Computed values

According to DFT (PBEsol), the (001) face of ordered TiGe0.5Si1.5 [P2/c] (6.4 Å film) has a WF of 4.0 eV. According to PBE+D3(BJ), InVSe4 [P2/m] has a mean layer spacing of 5.612 Å. According to TPSS, a neutral vacant Cd site (VCd) (next to 1 Se and 3 Te) in ordered CdSe0.5Te0.5 [R3m] (28-atom cell) (remark: doubtful: the moment doesn't fit the electron count, so bands are partly filled on this k-mesh) has a total spin moment ms of the cell of 0.750 μB and a max. atomic spin moment ms of 0.101 μB. At the DFT (PBEsol) level, the (100) face of Pb3CdTe4 [C2/m] (7.3 Å film) shows a γ_surf of 0.5 J m-2. At the PET-OMAD-S (machine-learned potential) level, ordered InAs0.125P0.375Sb0.5 [P3m1] shows a cell volume per atom of 30 Å^3/atom. At the HSE06@PBE level, Zn3SSe2 [P3m1] shows a calculated lowest direct band-gap energy E_dir of 2.271 eV. At the DFT (PBEsol) level, the (010) surface of Ta2O5 [Cmmm] (19.7 Å film) shows an electron affinity (EA) of 4.8 eV. Experiment gives Ta2O5 (phase not stated) an electron affinity of 3.3 eV. According to DFT-LDA, the (11-20) face of AlGaO3 [R3c] (9.7 Å film) has a calculated lowest direct band-gap energy E_dir of 2.376 eV. When AlGaO3 (alloy, R-3c) is measured, the band gap is 6.45 eV (film, XPS energy-loss onset). At the DFT (PBE) level, O-site Cl (ClO) (site 1 of 4) in LaYTa2O8 [P2] (6.25% Cl) shows a cell length a of 5.271 Å, a lattice constant b of 5.913 Å, a c-axis length of 5.520 Å, a ⟨dNN⟩ at the dopant site of 2.422 Å and a ΔV/V (per-atom volumes) of 6.752 %. According to PBE+D3(BJ), BiTaSe4 [P2/m] has a cell length a of 5.834 Å, a lattice constant b of 3.733 Å, a c-axis length of 6.965 Å, a density ρ of 7.733 g/cm3, a mean nearest-neighbour (NN) spacing of 2.640 Å and a conventional unit-cell parameter β of 92.42 deg. According to HSE06 hybrid DFT, the (110) face of chalcopyrite CuGaSe2 (17.7 Å film) has a valence band maximum below the vacuum level of 5.7 eV. At the DFT-LDA level, Cl-site S (SCl) in CsHClF [Ima2] (1 in 8) shows a calculated largest energy gap near the Fermi level of 2.978 eV and a calculated electronic gap between occupied and empty levels of 0.344 eV. At the EAM (force field) level, W6Mo [R-3] shows an elastic modulus C44 of 154.4 GPa, a Poisson's ratio (Hill) of 0.282, a longitudinal sound speed in the polycrystalline material of 5.325 km/s, a polycrystalline shear wave velocity of 2.933 km/s and a ΘD (elastic) of 387.3 K. According to WC, the (311) face of fcc Al (6.1 Å film) has an average DOS within approximately ±0.2 eV of the Fermi level of 0.364 states/eV per atom. According to MACE-MPA-0 (machine-learned potential), the (10-10) face of wurtzite ZnO [P63mc] (8.4 Å film) has a γ_surf of 0.9 J m-2. According to DFT (PBEsol), Bi-site Sn (SnBi) in R-phase BiFeO3 (1 in 6) has a cell length a of 5.504 Å, a c-axis length of 13.72 Å, a doped-site bond distance d_avg, averaged over the 6 nearest neighbours of 2.142 Å and a ΔV/V (per-atom volumes) of -0.801 %. At the DFT (PBE) level, P-site Si (SiP) (next to 2 Ga and 2 In) in InGa2P3 [I-4m2] (6.67% Si) shows a calculated largest energy gap near the Fermi level of 1.234 eV and a calculated electronic gap between occupied and empty levels of 0.000 eV. According to PBE+D3(BJ), a sheet of InGaS2 [R3m] (2 layers) (remark: doubtful) has a valence band maximum below the vacuum level of 6.3 eV. At the MACE-MPA-0 (machine-learned potential) level, NbWCr2N2 [P4mm] shows a bulk elastic modulus of 246 GPa. According to PET-MAD-S 1.6 (machine-learned potential), Na3Ag5Se4 [P-43m] has a bulk elastic modulus of 44 GPa. According to DFT (PBEsol), a neutral Si self-interstitial (Si_i) in ordered Ge0.5Si0.5O2 [P21] (24-atom cell, from the pure elements) has a formation energy E_f of 0.7 eV. At the DFT (PBEsol) level, the (010) surface of Sc3InAlN5 [Imm2] (4.5 Å film) shows a γ_surf of 1.1 J m-2. At the DFT (PBEsol) level, InAlO3 [R3c] shows an elastic modulus C33 of 250.9 GPa, an elastic modulus C44 of 93.61 GPa, a Γ-point frequency of the computational cell's topmost phonon branch of 676.4 cm-1, a Poisson's ratio (Hill) of 0.263, a longitudinal sound speed in the polycrystalline material of 7.164 km/s and a polycrystalline shear wave velocity of 4.061 km/s. At the r2SCAN+D3(BJ) level, a two-dimensional crystal of ordered Zr0.5Ti0.5Se1.5Te0.5 [Pm] (5 layers) shows a cleaving energy of 0.4 J m-2.